Simulation summary

| Formula | Space group | Case | Method | Remark | Result | lab value |
|---|---|---|---|---|---|---|
| PdBaSe | P2_13, cubic | neutral Va_Se | r2SCAN | - | change in net magnetic moment per vacancy 0.00 Bohr magnetons | - |
| NaCsF2(001) surface | Pnma, orthorhombic | - | r2SCAN+rVV10 | - | γ_surf 0.32 J/m2 | - |
| YNiSn | Pnma | - | r2SCAN | - | modulus of elasticity in shear 48 GPa; Young's modulus E 124 GPa | - |
| PtBiSe | P2_13, cubic | - | PBEsol | - | formation energy from the elements -0.36 eV per atom | - |
| α-MnTe | P63/mmc | elements: metals | r2SCAN | another defect is cheaper | formation energy E_f of the most favorable swap defect between two different elements 6.51 eV | - |
| Cu3Ge(112) surface | I4/mmm, tetragonal | - | the study of adsorption in HSE06+D4 (starting from r2SCAN's structures) | - | E_ads(H) from HSE06+D4 -0.30 eV; E_ads(S) from HSE06+D4 -0.85 eV; HSE06+D4 adsorption energy difference (H minus S) 0.55 eV | - |
| Ni11YSi | C2/m, monoclinic | - | r2SCAN | - | bulk modulus 180 GPa | - |
| Ta3Sr2Cs3O10 | I4/m, tetragonal | - | r2SCAN+rVV10 | - | density ρ 4.91 g/cm^3; energy relative to the most stable decomposition products 1 meV per atom; cohesive energy E_c 6.24 eV per atom; total DOS at the Fermi energy 0.15 per eV per atom | - |
| NpTl2O4 | I4/mmm, tetragonal | - | r2SCAN | - | maximum atomic magnetic moment μ_max 0.91 Bohr magnetons; μ_0M 0.00 T; lowest energy among non-FM spin configurations, referenced to FM -11 meV per magnetic atom | - |
| Li3SbO6H6Cl2(010) surface | C2, monoclinic | - | r2SCAN+rVV10 | perhaps lowered by a distortion | γ_surf 0.41 J/m2 | - |
| PdBe3Cd16S20(101) surface | I-4, tetragonal | - | r2SCAN | may be polar | γ_surf 0.62 J/m2 | - |
| x-Ca2SiO4 | P21/c | N on O's site | the study of a defect (r2SCAN, against HSE06's band edges) | - | defect formation energy at mid-gap under the most favorable growth conditions 1.94 eV | - |
| Ir4CdBa3K8O16 | C2, monoclinic | - | r2SCANh | - | formation energy from the elements -1.60 eV per atom | - |
| Al35SbB12N48 | P1, triclinic | - | r2SCAN | - | volume 9.7 Å³/atom | - |
| WBaKN3 | Cmce, orthorhombic | - | HSE06 | - | formation energy from the elements -0.77 eV per atom | - |
| MnFe5Al2 | P-4m2 | (211) surface | r2SCAN | - | γ_surf 1.84 J/m2 | - |
| Au2Ti4N3 | P-3m1 | - | r2SCAN | - | formation energy from the elements -1.43 eV per atom | - |
| Fe2Ti3O8 | P43212 | - | r2SCAN+U | - | volume 11.7 Å³/atom | - |
| Sc15RbO4 | P6_3/mmc, hexagonal | - | r2SCAN | the magnetic order is undecided | maximum atomic magnetic moment μ_max 0.48 Bohr magnetons; μ_0M 0.23 T; abs((N_↑ − N_↓)/(N_↑ + N_↓)) at E_F 12 %; lowest energy among non-FM spin configurations, referenced to FM 0.0 meV per magnetic atom | - |
| PtCa2Si | Cmcm, orthorhombic | - | r2SCAN | - | theoretical energy band gap 0.00 eV | - |
| Hf3O(10-10) surface | R-3c, rhombohedral | - | r2SCAN | - | E_vac − E_F 3.20 eV | - |
| Pa3As4 | I-43d, cubic | - | r2SCAN | - | net magnetization 0.41 μB per atom | - |
| NbLuO4 | C2/m, monoclinic | - | r2SCAN | - | formation energy from the elements -3.33 eV per atom | - |
| ZnSeO3 | Pnma, orthorhombic | - | HSE06 | - | volume 11.6 Å³/atom | ZnSeO3 (Pbca): volume 13.40 Å³/atom (diffraction) |